Calculated properties

Formula & Symmetry & System & experiment & Theory & Remark & Result \\
\hline
tetragonal Al4Ba & #139 & ε_biax = +4.5% in the (001) plane & - & PBE+D3 & - & mean density of states in a window of roughly ±0.2 eV centred on EF 0.335 states/eV per atom; energy relative to the unstrained structure 23.91 meV per atom; mean in-plane stress σ∥ (positive = tensile) 3.196 GPa \\
tetragonal Bi3Ga2In & #119 & ε_biax = +3% in the (001) plane & - & GGA-PBE & - & mean density of states in a window of roughly ±0.2 eV centred on EF 0.154 states/eV per atom; energy relative to the unstrained structure 8.455 meV per atom; mean in-plane stress σ∥ (positive = tensile) 1.211 GPa \\
hexagonal ordered Mo0.5W0.5S2 & #187 & - & - & GLLB-SC & - & reciprocal of the direction-averaged inverse hole effective mass 0.769 m_0 \\
trigonal ordered SnS1.5Se0.5 & #156 & ε_biax = -3.6% in the (0001) plane & - & PBEsol+D3 & - & calculated minimum direct energy gap 0.939 eV \\
rhombohedral In2Sb2Se3Te3 & #160 & - & - & r²SCAN & doubtful: it includes the strain energy of another functional's geometry & ΔHf -0.4 eV atom⁻¹ \\
hexagonal Cu5Co3Ru2 & #187 & - & - & GGA-PBE & - & magnetization M 0.4 μB/atom \\
Nowotny–Juza ZnLiP & - & (001) in-plane biaxial strain of +2%, no out-of-plane cell relaxation & - & GW (G₀W₀@PBE) & - & calculated minimum direct energy gap 1.920 eV \\
hexagonal HgSnS2 & #187 & - & - & r²SCAN & doubtful: it includes the strain energy of another functional's geometry & ΔHf -0.1 eV atom⁻¹ \\
monoclinic ordered NiGe0.25Si0.75 & #11 & using the Pt4GeSi3 cell parameters & - & GGA-PBEsol & - & mean nearest-neighbour (NN) spacing 2.397 angstrom; average Ni-site bond length (10 nearest neighbors) 2.686 angstrom \\
tetragonal perovskite RuSrO3 & #140 & ε_[100] = +3.6%, uniaxial & unstrained RuSrO3 (Pnma): volume = 12.08 Å³/atom (diffraction) & GGA-PBEsol & - & atomic volume 12 Å^3/atom \\
monoclinic NbTaSc2O8 & #3 & ε_[001] = -2.25%, uniaxial & - & GGA-PBE & - & calculated minimum direct energy gap 3.795 eV \\
orthorhombic GaCuS2 & #40 & - & GaCuS2 (I-42d): volume = 18.72 Å³/atom (diffraction) & WC & - & atomic volume 19 Å^3/atom \\
rhombohedral Co4Mn2GeSb & #166 & ε_biax = -3% in the (0001) plane & - & GGA-PBEsol & - & magnetization M 1.3 μB/atom \\
monoclinic ordered Si2.5Ge0.5N4 & #6 & - & - & MACE-MPA-0 (machine-learned potential) & - & atomic volume 11 Å^3/atom \\
orthorhombic Ti2Zr2HfN5 & #71 & - & - & GGA-PBE & doubtful: it includes the strain energy of another functional's geometry & ΔHf -1.9 eV atom⁻¹ \\
hexagonal ZnTe & #181 & ε_biax = +0.75% in the (0001) plane & - & MACE-MPA-0 (machine-learned potential) & - & energy relative to the unstrained structure 0.605 meV per atom; mean in-plane stress σ∥ (positive = tensile) 0.484 GPa \\